{"compound": "Mn2ZnAs2", "space_group": "P-3m1", "method": "PBEsol", "spin moment of Mn [μB]": 2.80}
{"compound": "In2Te3", "space_group": "Imm2", "system": "on the r2SCAN+rVV10 structure", "method": "r2SCANh", "calculated least direct gap [eV]": 1.10, "observed": "In2Te3 (F-43m): smallest direct gap 1.14 eV (298 K)"}
{"compound": "spinel HgCr2Se4", "method": "PBEsol", "formation energy [eV per atom]": -0.41}
{"compound": "spinel Sn3N4", "space_group": "Fd-3m", "method": "r²SCAN", "lattice constant a [Å]": 9.037, "observed": "a = 9.037 Å (γ, spinel)"}
{"compound": "Na2 O3 Si1", "space_group": "Cmc21", "method": "r²SCAN", "lattice constant a [Å]": 10.514, "lattice constant b [Å]": 6.064, "lattice constant c [Å]": 4.795, "observed": "a = 10.43, b = 6.02, c = 4.81 Å (diffraction, on the paper's own axes)"}
{"compound": "scheelite-type BaMoO4", "method": "PBE, under hydrostatic pressure", "bulk modulus [GPa]": 55, "observed": "bulk modulus 56 GPa (scheelite, high-pressure synchrotron powder X-ray diffraction)"}
{"compound": "Br6 Te1 Tl2", "space_group": "P4/mnc", "method": "r²SCAN", "formation energy [eV per atom]": -0.70}
{"compound": "double perovskite La2MgTiO6", "method": "LAK", "formation energy [eV per atom]": -3.57}